DFT results

| Formula | Symmetry | Method | Remark | Result | measured |
|---|---|---|---|---|---|
| Nb$_5$O$_{15}$Sr$_4$ | C2/m | PBEsol+DMFT at 600 K | - | magnetic ions' share of the states at the poorer edge of the gap by DMFT, taken as 0 if there is no gap or a wide band sets it 0.00 % | - |
| B$_3$Ti$_7$ | P2$_1$/m | r2SCAN | - | formation energy -0.52 eV per atom | - |
| AsFe$_2$Mo$_2$Si | Pmc2$_1$ | r2SCAN | - | formation energy -0.15 eV per atom | - |
| Fe$_2$GeMn(110) surface | P4/mmm | r2SCAN | - | work function 4.01 eV | - |
| InMo(BO3)2 | C2/c | HSE06 | - | calculated band gap 3.23 eV | - |
| Ni$_5$O$_5$·H$_2$O | P$\bar{1}$ | r2SCAN+U+rVV10 | - | largest atomic moment 1.66 μB; magnetisation 0.00 T; lead of parallel spins over the best other order -108 meV per magnetic atom | - |
| Fe$_5$GeSi$_4$ | P2$_1$2$_1$2$_1$ | r2SCAN | the magnetic order is undecided | largest atomic moment 1.65 μB; magnetisation 0.00 T; size of the spin polarisation at Fermi level 0.00 %; lead of parallel spins over the best other order -5 meV per magnetic atom | - |
| Ba$_8$Mn$_3$O$_{24}$Ta$_4$ | P$\bar{3}$m1 | r2SCAN+U | - | shear modulus 71 GPa; Young's modulus 180 GPa | - |
| Cu$_2$O$_3$ | P2/c | r2SCAN+U | - | formation energy -0.52 eV per atom | - |
| BiF$_2$NOPo | Pmm2 | r2SCAN | - | shear modulus 39 GPa; Young's modulus 105 GPa | - |
| O$_6$Ru$_2$V | Pnnm | r2SCAN+U | - | density 6.23 g/cm³; energy above competing phases 27 meV/atom | - |
| BaMgSb$_2$ | Pnma | r2SCAN+rVV10 | - | shear modulus 25 GPa; Young's modulus 61 GPa | - |
| low quartz (O$_2$Si) | - | r2SCAN | - | volume 12.6 Å³ per atom | volume = 12.57 Å³/atom (diffraction) |
| Ni$_4$O$_{15}$Sr$_8$ | P$\bar{4}$m2 | r2SCAN | - | volume 13.2 Å³ per atom | - |
| Ag$_3$GeO$_5$Sc | P2/c | r2SCAN | - | density 6.60 g/cm³; energy above competing phases 44 meV/atom; cohesive energy 4.62 eV/atom | - |
| Cu$_2$Ni$_3$S$_4$ | P321 | r2SCAN+rVV10 | - | density 5.66 g/cm³; energy above competing phases 39 meV/atom; states at Fermi level 0.12 per eV per atom | - |
| Nb$_2$Ni$_3$P$_4$ | Pnma | r2SCAN+rVV10 | - | volume 13.3 Å³ per atom | - |
| AgCeSe$_2$ | I4$_1$md | HSE06 | - | calculated least direct gap 1.50 eV | - |
| NiSe$_2$ | P$\bar{3}$m1 | r2SCAN+rVV10 | - | density 6.64 g/cm³; cohesive energy 3.78 eV/atom; states at Fermi level 0.432 per eV per atom | NiSe2 (cubic, Pa-3): density = 6.795 g/cm³ (293 K, X-ray cell volume) |
| AgFe2CrOF8 | Pnma | r2SCAN+U | - | formation energy -2.40 eV per atom | - |
| YGeO3 | P21/c | r2SCAN | - | net magnetic moment 0.00 μB per atom | - |
| Cu$_3$S$_8$Sn | R$\bar{3}$ | r2SCAN+rVV10 | - | shear modulus 35 GPa; Young's modulus 91 GPa | - |
| Cd$_5$Fe$_8$Ga$_6$Mn$_2$S$_{28}$ | P1 | r2SCAN | - | net magnetic moment 0.00 μB per atom | - |
| YCF7 | P21 | r2SCAN+rVV10 | - | net magnetic moment 0.00 μB per atom | - |